Computed values

Compound, Symmetry, Case, Theory, Remark, Result, measured
RhRuSnZn, F4̄3m, -, GGA-PBEsol, -, density of states N(E) averaged over approximately EF ± 0.2 eV 0.301 states/eV per atom; mean carrier speed at the Fermi energy 7.498 10⁵ m/s, -
chalcopyrite lithium gallium selenide, -, -, r2SCAN meta-GGA, -, "orientationally averaged electronic relative permittivity εr,∞ 5.331; zero-frequency electronic refractive index (directional average) 2.309; signed birefringence (nε − nω) 0.085", -
AgAsGa₂Se₂, I4̄m2, -, PET-MAD-S 1.6 (machine-learned potential), without LO-TO splitting, highest optical phonon frequency at Γ 265 cm-1, -
N₆Ti₂VZr₃, P3̄m1, -, r2SCAN meta-GGA, -, calculated band gap 0.0 eV, -
Rh₇Ru, Fm3̄m, -, HSE06 hybrid DFT, -, cell volume per atom 13 Å³/atom, -
K2TeS3, Cc, -, GGA-PBEsol, -, cell volume per atom 30 Å³/atom, "K2TeS3 (P21/c): volume = 31.75 Å³/atom (293 K, diffraction)"
CNP₂V₄, P3̄m1, -, PET-OMat-S (machine-learned potential), without LO-TO splitting, highest optical phonon frequency at Γ 651 cm-1, -
AsCa₂MgP, Cmc2₁, (010) in-plane biaxial strain of +1.6%, HSE06 hybrid DFT, -, calculated band gap 2.0 eV, -
Mg6SSe2Te3, Pm, -, MACE-MPA-0 (machine-learned potential), -, enthalpy of formation -1.1 eV atom⁻¹, -
zinc-blende boron phosphide, F4̄3m, +2% axial strain along [110] at fixed cross-section, B1WC, -, calculated band gap 1.9 eV, unstrained BP (F-43m): band gap = 2.0 eV (298 K)
Co₄Si₄TaZr, Cmmm, -, HSE06 hybrid DFT, -, calculated band gap 0.0 eV, -
RbScTe₂, P6₃/mmc, (0001) in-plane biaxial strain of +1.6%, r2SCAN meta-GGA, -, out-of-plane strain normal to (0001) -1.021 %, -